{"formula": "HgSrAs2O7", "sg": "P-1", "xc": "HSE06", "calculated direct band gap [eV]": 3.26}
{"formula": "Ta2Sr2O7", "sg": "Cmcm", "observed": "band gap 4.6 eV", "xc": "r²SCAN+rVV10", "calculated direct band gap [eV]": 3.46}
{"formula": "Cs2PSe5", "sg": "P-1", "xc": "HSE06", "calculated direct band gap [eV]": 2.46, "calculated fundamental gap including spin–orbit effects [eV]": 2.31}
{"formula": "BiNaGeTe3", "sg": "P3m1", "xc": "HSE06", "calculated direct band gap [eV]": 1.52, "calculated fundamental gap including spin–orbit effects [eV]": 0.38}
{"formula": "CdGa4P4S", "sg": "R3m", "xc": "HSE06", "calculated direct band gap [eV]": 2.41, "calculated fundamental gap including spin–orbit effects [eV]": 2.32}
{"formula": "BaTl2Te2", "sg": "R-3m", "xc": "HSE06", "calculated direct band gap [eV]": 2.15, "calculated fundamental gap including spin–orbit effects [eV]": 1.56}
{"formula": "orthorhombic ScLaO3", "observed": "band gap 6.0 eV (onset of optical conductivity)", "xc": "HSE06", "calculated direct band gap [eV]": 5.85}
{"formula": "SrAl12O19", "sg": "P63/mmc", "observed": "band gap 7.6 eV (magnetoplumbite, approximate)", "xc": "HSE06", "calculated direct band gap [eV]": 6.55}
{"formula": "cubic ZrBaO3", "sg": "Pm-3m", "observed": "smallest direct gap 4.89 eV (cubic perovskite, UV-visible transmittance), band gap 5.3 eV (cubic perovskite), density 6.232 g/cm³ (perovskite type, X-ray cell volume)", "xc": "HSE06", "calculated direct band gap [eV]": 4.99, "calculated fundamental gap including spin–orbit effects [eV]": 4.69, "volumetric mass density [g cm⁻³]": 6.23, "formation energy with respect to competing phases [meV per atom]": -48}
{"formula": "InBiSe", "sg": "Pnma", "xc": "HSE06", "calculated direct band gap [eV]": 1.27, "calculated fundamental gap including spin–orbit effects [eV]": 0.56, "volumetric mass density [g cm⁻³]": 7.00, "formation energy with respect to competing phases [meV per atom]": -4}
{"formula": "ZnCd4Te5", "sg": "R3m", "observed": "ZnCd4Te5 (alloy, F-43m): band gap 1.57 eV (300 K, optical transmission cut-on)", "xc": "HSE06", "calculated direct band gap [eV]": 1.51, "calculated fundamental gap including spin–orbit effects [eV]": 1.21, "volumetric mass density [g cm⁻³]": 5.62, "formation energy with respect to competing phases [meV per atom]": 12}
{"formula": "AlCdAsS", "sg": "R3m", "xc": "HSE06", "calculated direct band gap [eV]": 2.19}
{"formula": "ScCl3", "sg": "R-3", "xc": "HSE06", "calculated direct band gap [eV]": 5.35}
{"formula": "NdZnAsO", "sg": "P4/nmm", "observed": "band gap 1.9 eV (optical)", "xc": "HSE06", "remark": "4f levels left out", "calculated direct band gap [eV]": 1.61, "calculated fundamental gap including spin–orbit effects [eV]": 1.50}
{"formula": "Sc2GeO5", "sg": "C2/c", "xc": "HSE06", "calculated direct band gap [eV]": 5.96}
{"formula": "Sn2Cd2Sb3P", "sg": "C2", "xc": "HSE06", "calculated direct band gap [eV]": 0.30, "calculated fundamental gap including spin–orbit effects [eV]": 0.16, "volumetric mass density [g cm⁻³]": 5.53, "formation energy with respect to competing phases [meV per atom]": 19}